Calculated properties

tetragonal AgGaZn(110) surface (I4mm), film thickness 12.2 Å by optB86b-vdW → density of states within about 0.2 eV of the Fermi level 0.292 states/eV per atom
KSbP2O8 (R-3), As substituting for O (4-fold site), 1 in 32 by DFT-PBEsol → net spin moment of the cell 1 μB, largest spin moment on one atom 0.342 μB
Al8P7As (Amm2), Ga substituting for Al (site 6 of 6), 1 in 16 by r²SCAN+rVV10 → substitution energy 0.46 eV
TaNi2Te3 (P21/m), sheet, 1 layer by rVV10 → work function 4.62 eV
orthorhombic Al$_{6}$CaPt$_{2}$Sr (Amm2) by PET-OMAD-S (machine-learned potential) → bulk modulus 75 GPa
orthorhombic CV$_{3}$ (Cmcm), O-for-C substitution (O$_{C}$), 1-in-6 replacement by PBEsol+DMFT → largest lasting moment of a d shell in the paramagnet 0.151 μB, largest instantaneous moment of a d shell 1.842 μB
Rb2KOCl (Cmcm), (100) surface, 8.2 Å film by r²SCAN+D4 → calculated band gap 0.71 eV
orthorhombic CrMg$_{3}$N$_{4}$ (Pmn2$_{1}$), Si-for-N substitution (Si$_{N}$) (site 1 of 3), doped with 6.25% silicon by DFT-HSE06 (remark: doubtful) → calculated widest gap near the Fermi level 1.098 eV
Pt2Cu13 (P-1), (010) surface, 10.7 Å film by SG4 → density of states within about 0.2 eV of the Fermi level 0.386 states/eV per atom
tetragonal MgRhZr (P4/nmm) by PET-OMAD-S (machine-learned potential) → lowest optical phonon at the zone centre (negative if imaginary) 90.07 cm⁻¹
monoclinic Hf$_{2}$SSe$_{3}$ (P2/m) by HSE06+D3 → calculated band gap 1.18 eV; vs lab value: Hf2SSe3 (alloy, P-3m1): band gap 1.35 eV (300 K, optical absorption edge)
tetragonal Ag$_{2}$BeSnTe$_{4}$(100) surface (I$\bar{4}$2m), film thickness 15.1 Å by DFT-PBEsol → ionization energy 4.80 eV